DFT results

When YZr2Ga [Cmcm] is calculated with HSE12s, the theoretical bandgap energy is 0.00 eV. We ran r2SCAN on orthorhombic Ba1 Sn2 Zn1(001) surface [Cmcm] (t_film = 7.1 Å) and found that its mean nearest-neighbour (NN) spacing is 2.969 Å, its film thickness measured between the outermost atomic centers is 5.117 Å and its minimum distance between any two atoms is 2.693 Å. We ran rev-vdW-DF2 on the (110) surface of Heusler ZrNi2Ga [Fm-3m] (4.3 Å film) and found that its theoretical bandgap energy is 0.00 eV. When bulk ZrNi2Ga (Fm-3m) is measured, the band gap is 0 eV (a metal, no gap). When monoclinic Ni7 Pt5 [C2/m] is calculated with PBEsol (remark: without LO-TO splitting), the highest phonon wavenumber at q = 0 (without LO–TO splitting) is 257 cm^-1. When rhodium incorporated on the yttrium sublattice in triclinic C3 N6 Y2 [P-1] (on 1 of 6 sublattice sites) is calculated with HSE06 (remark: doubtful: it includes the strain energy of another functional's geometry), the substitution energy is 7.87 eV. We ran PET-MAD-S 1.6 (machine-learned potential) on rhombohedral Ir2 Pd1 Y4 [R-3m] and found that its elastic stiffness c44 is 45.30 GPa, its Poisson's ratio (Hill) is 0.342, its longitudinal wave velocity of the polycrystalline aggregate is 3.703 km s⁻¹, its transverse acoustic velocity v_T in polycrystalline form is 1.816 km s⁻¹ and its Debye temperature from elastic constants is 213.9 K. We ran PBEsol on tantalum incorporated on the zirconium sublattice (12-fold site) in tetragonal ordered Zr0.75Ti0.25Rh [P4/mmm] (on 1 of 12 sublattice sites) (remark: doubtful) and found that its substitution energy is 0.79 eV. We ran HSEsol on a (100)-oriented slab of I5 In4 Rb1 (~11 Å slab cut parallel to {310} of the cubic parent structure, with Tl occupying the outermost In sites) and found that its conduction band minimum below the vacuum level is 2.42 eV. When rhombohedral Co1 Ni3 Pt1 [R3m] is calculated with PBEsol, the magnetic moment is 0.80 μ_B/atom. When orthorhombic Al1 Ir1 Ni1 Y2 [Imm2] is calculated with LDA, the N(E) within ~0.4 eV of E_F is 0.760 states/eV per atom. When tetragonal Al1 B1 Nb4 [P4/mcc] is calculated with PBEsol, the elastic stiffness c33 is 326.6 GPa, the elastic stiffness c44 is 136.5 GPa, the Poisson's ratio (Hill) is 0.267, the longitudinal wave velocity of the polycrystalline aggregate is 6.697 km s⁻¹, the transverse acoustic velocity v_T in polycrystalline form is 3.777 km s⁻¹ and the Debye temperature from elastic constants is 504.6 K. We ran PBEsol on Co substituting for Ni in Pd3Ni [C2/m] (1 in 8) and found that its unit-cell edge length a is 5.359 Å, its b-axis length is 5.357 Å, its cell length c is 8.073 Å, its average distance from the dopant site to its 12 nearest neighbors is 2.678 Å and its ΔV_atom/V_atom is 0.061 %. We ran r2SCAN on the (100) surface of RuIr2Co [I4/mmm] (3.7 Å film) and found that its N(E) within ~0.2 eV of E_F is 0.955 states/eV per atom, its electron spin polarization in an energy window around E_F is -5.54 % and its largest single-site spin moment (m_max) is 1.966 μ_B. When the (110) surface of Hf3Mn2Pd [P4/mmm] (9.0 Å film) is calculated with BEEF-vdW (remark: doubtful: the cells may differ in a second way, such as a distortion that only some of them made, so their differences needn't come from the stated change), the WF is 4.17 eV. When tetragonal ordered In0.8Ga0.2As0.8Sb0.2 [I-4m2] is calculated with HSE06 (remark: doubtful: the gap is so narrow that the bands may be inverted), the hole eff. mass (directional harmonic avg.) is 0.043 m₀. We ran r2SCAN+rVV10 on a neutral Al-on-Ga antisite (site 1 of 2) in InGa2Al5P8 [Pm] (32-atom cell, from the pure elements) and found that its E_form is -0.46 eV.